Calculated properties

Ag₃Cu (space group I4/mmm, tetragonal) was studied in PET-OMat-S (machine-learned potential), where its bulk modulus equals 96 GPa. CaAl₂S₄ (space group I422, tetragonal) was studied in r2SCAN, where its bulk modulus equals 44 GPa. Within PBEsol, MgZn2Se3 (space group P31m) is found to have a bulk modulus of 58 GPa. In₄As₃Bi (space group P4̄3m, cubic) was studied in PBEsol, where its bulk modulus equals 49 GPa. BaCaBiSbO₆ (space group R3, rhombohedral) was studied in PBEsol, where its bulk modulus equals 123 GPa. SnCdSeTe (space group P6₃mc, hexagonal) was studied in rVV10, where its bulk modulus equals 23 GPa. Within MACE-MPA-0+D3(BJ) (machine-learned potential), GaSiO3 (space group P-31m) is found to have a bulk modulus of 145 GPa. Sc₂SeS₂ (space group Pm, monoclinic) was studied in PET-MAD-S 1.6+D3(BJ) (machine-learned potential), where its bulk modulus equals 50 GPa. Within PET-OMat-S (machine-learned potential), Sc2SeS (space group R3m) is found to have a bulk modulus of 88 GPa. ordered CdSe₀.₂Te₀.₈ (space group I4̄, tetragonal) was studied in PBEsol, where its bulk modulus equals 43 GPa. Hf₄ZnGaO₂ (space group P6̄m2, hexagonal) was studied in SevenNet-0 (machine-learned potential), where its bulk modulus equals 161 GPa. Cd₂Zn₃STe₄ (space group R3m, rhombohedral) was studied in PET-OMAD-S+D3(BJ) (machine-learned potential), where its bulk modulus equals 52 GPa. Within vdW-DF-C09, Al2NP (space group R3m) is found to have a bulk modulus of 109 GPa. MgCdV₂O₇ (space group C2, monoclinic) was studied in r2SCAN, where its bulk modulus equals 99 GPa. TiGe3C4 (space group R3m) was studied in PET-OMat-S (machine-learned potential), where its bulk modulus equals 158 GPa. BaBiBO₄ (space group C2/m, monoclinic) was studied in PBEsol, where its bulk modulus equals 52 GPa. Within HSE06, BaGa₃Si (space group I4mm, tetragonal) is found to have a bulk modulus of 57 GPa. Cd₃ZnS₃Te (space group Pm, monoclinic) was studied in MACE-MPA-0+D3(BJ) (machine-learned potential), where its bulk modulus equals 54 GPa. Within PET-OMAD-S (machine-learned potential), Li₄BaSb₂ (space group R3̄m, rhombohedral) is found to have a bulk modulus of 31 GPa. Within PBEsol, RbK₄AuSb₂ (space group R3̄m, rhombohedral) is found to have a bulk modulus of 17 GPa. Within MACE-MPA-0 (machine-learned potential), Fe₆BGe₂ (space group P6̄2m, hexagonal) is found to have a bulk modulus of 157 GPa. In experiments on MgSe (Fm-3m), the bulk modulus is 62.8 GPa (powder, energy-dispersive X-ray diffraction under pressure). Within AFQMC, rock-salt MgSe is found to have a bulk modulus of 70 GPa. Within HISS, TiTa₃C₂ (space group P3m1, trigonal) (remark: doubtful: the cell is unstable against strain in DFT) is found to have a bulk modulus of 266 GPa. Zn₂SiO₄ (space group I4̄2m, tetragonal) was studied in PBEsol, where its bulk modulus equals 107 GPa. Within HSE06, HgBe₄S₅ (space group I4̄m2, tetragonal) is found to have a bulk modulus of 89 GPa. Within PET-MAD-S 1.6 (machine-learned potential), Pb2Mg2SeSTe2 (space group Pm) is found to have a bulk modulus of 42 GPa. Within PET-OMAD-S (machine-learned potential), Hf₂V₃Pt (space group R3̄m, rhombohedral) is found to have a bulk modulus of 168 GPa. BaPbTe₂ (space group R3m, rhombohedral) was studied in PBEsol, where its bulk modulus equals 36 GPa. Cs₂KRbSeS (space group I2₁2₁2₁, orthorhombic) was studied in PET-MAD-S 1.6+D3(BJ) (machine-learned potential), where its bulk modulus equals 16 GPa. Within MACE-MPA-0 (machine-learned potential), Hg₄ZnSTe₄ (space group Cm, monoclinic) is found to have a bulk modulus of 36 GPa. Within PBEsol, SbGaSO₆ (space group P312, trigonal) is found to have a bulk modulus of 166 GPa. MoNiSn (space group P63/mmc) was studied in PBEsol, where its bulk modulus equals 197 GPa.